Calculated properties

Ag2FeAs2O7 (Imma, no. 74) by PBE+U => volume 16.3 Å³/atom
ordered In0.5Ga0.5S (R3m, no. 160) by GW (G0W0@PBE) => calculated direct band gap 1.874 eV
pyrite-type HAlO2, initial structure: P213 by PBEsol => volume 6.8 Å³/atom; vs expt.: HAlO2 (Pnma): volume = 7.37 Å³/atom (diffraction)
SmNiSn4 (Cmcm) by PBE => E_form -0.34 eV/atom
rock-salt ScN (Fm-3m, no. 225), +2.4% biaxial strain parallel to (001) by revPBE => volume 12.0 Å³/atom; vs expt.: unstrained ScN (Fm-3m): volume = 11.39 Å³/atom (diffraction)
InSc5N6 (Cm, no. 8) by PET-MAD-S 1.6 (machine-learned potential) (remark: without LO-TO splitting) => ω_max(Γ) 640 cm⁻¹
AgHgI2, sheet by PBE+D3(BJ) => density of states N(E) averaged over approximately EF ± 0.2 eV 0.332 states/eV per atom
ordered TaSi0.5Ge0.5 (Immm, no. 71) by r2SCAN => density 11.89 g/cm³, average distance from each atom to its closest neighbor 2.586 Å, lattice constant a 3.591 Å, cell length b 4.755 Å, cell length c 7.570 Å, ⟨dNN⟩ (Ta site, 12-fold coordination) 2.877 Å
AlNbO4 (P-4m2, no. 115), pressure: 4 GPa by optB88-vdW => volume 9.8 Å³/atom
ordered Ba0.5Sr0.5H2 (P4/mmm, no. 123) by PBEsol => average electron effective mass 0.48 m_e
O3-NaCoO2 (R-3m, no. 166), pressure: 5 GPa by PBE (remark: doubtful) => low-frequency dielectric constant 10.5
ordered W0.25Mo0.75N (C2/m, no. 12), +3% axial strain in the [010] direction by r2SCAN => density of states N(E) averaged over approximately EF ± 0.2 eV 0.423 states/eV per atom, elastic strain energy 13.58 meV atom⁻¹, uniaxial normal stress (compression negative) 14.30 GPa
CaLa2ZrO6 (P21/c, no. 14) by PBEsol => calculated E_gap 4.24 eV
SrBiNO2 (I4/mcm) by PBE => volume 15.6 Å³/atom
HfWTi2Si4 (Pm, no. 6), +3% (001) biaxial strain, out-of-plane dimension fixed by PBEsol => density of states N(E) averaged over approximately EF ± 0.2 eV 0.621 states/eV per atom, elastic strain energy 32.04 meV atom⁻¹, direction-averaged in-plane stress σip (positive for tension) 10.86 GPa
Zn3SeTe2 (P3m1, no. 156) by PBE+D3 (remark: without LO-TO splitting) => ω_max(Γ) 217 cm⁻¹
K2ScBO4 (F-43m, no. 216) by r2SCAN => density 2.722 g/cm³, average distance from each atom to its closest neighbor 1.976 Å, lattice constant a 7.846 Å, ⟨dNN⟩ (Sc site, 4-fold coordination) 1.925 Å
Na2CuF4 (P21/c, no. 14), -1.5% biaxial strain parallel to (100) by PBEsol (remark: doubtful) => reciprocal of the direction-averaged inverse hole effective mass 6.589 m_e
CoCuIn2 (P4/mmm, no. 123) by LAK (remark: not the ground state; doubtful: it includes the strain energy of another functional's geometry) => E_form 0.23 eV/atom
Bi2Te2Se, two-dimensional (2D) nanosheet by HSE06 => calculated direct band gap 1.778 eV
Pb2ZrTiO6 (I4/m, no. 87) by PBEsol => reciprocal of the direction-averaged inverse hole effective mass 0.655 m_e
AgSnF6 (P-1, no. 2), -1.5% biaxial strain parallel to (001) by SevenNet-l3i5 (machine-learned potential) (remark: doubtful: it relaxed to a cell whose proportions differ from the given one's by over 8%) => elastic strain energy 0.365 meV atom⁻¹, direction-averaged in-plane stress σip (positive for tension) -0.257 GPa
W2Co2CS (Pmn21, no. 31), under uniaxial strain of +3% in the [010] direction, other dimensions fixed by PW91 => density of states N(E) averaged over approximately EF ± 0.4 eV 0.658 states/eV per atom
SrAl4O7 (C2/c, no. 15), -1.2% axial strain in the [100] direction by PBEsol => volume 13.1 Å³/atom; vs expt.: unstrained SrAl4O7 (C2/c): volume = 13.03 Å³/atom (diffraction)
Ce2Al2GeSi (Imm2, no. 44), +2% axial strain in the [001] direction by PBE => lattice constant a 4.196 Å, cell length b 4.214 Å, cell length c 15.02 Å, density 5.438 g/cm³, average distance from each atom to its closest neighbor 2.707 Å, shortest Al–X distance (X in the first shell) 2.441 Å
La2FeTiO6 (P4/mmm), at 3 GPa by PBE => volume 12.0 Å³/atom
La2TiVO6 (Fm-3m, no. 225) by r2SCAN => density 6.472 g/cm³, average distance from each atom to its closest neighbor 2.113 Å, lattice constant a 7.857 Å, ⟨dNN⟩ (V site, 6-fold coordination) 1.988 Å
CaMnTe2 (C2/m, no. 12) by revPBE (remark: doubtful: it includes the strain energy of another functional's geometry) => E_form -0.82 eV/atom
Nb2C (P-3m1, no. 164), +1% biaxial strain parallel to (0001) by PBEsol => lattice constant a 3.141 Å, cell length c 4.917 Å, density 7.818 g/cm³, average distance from each atom to its closest neighbor 2.189 Å, shortest C–X distance (X in the first shell) 2.189 Å, longest C bond length in the first coordination shell 2.189 Å; vs expt.: unstrained Nb2C (Mo2C type, P-3m1): a = 3.122, c = 4.964 Å, density = 7.85 g/cm³ (x-ray)
FeCo2NiB4 (Pm, no. 6), -3% biaxial strain parallel to (100) by PBE => calculated E_gap 0.00 eV
ordered W0.25Mo0.75Te2 (Pmm2, no. 25) by HSE06@PBE => calculated direct band gap 1.270 eV
ordered Hf0.75Zr0.25 (Pmm2, no. 25), pressure: 1 GPa by PBEsol => lattice constant a 3.162 Å, cell length b 5.009 Å, cell length c 5.465 Å, density 12.02 g/cm³, average distance from each atom to its closest neighbor 3.095 Å, shortest Hf–X distance (X in the first shell) 3.093 Å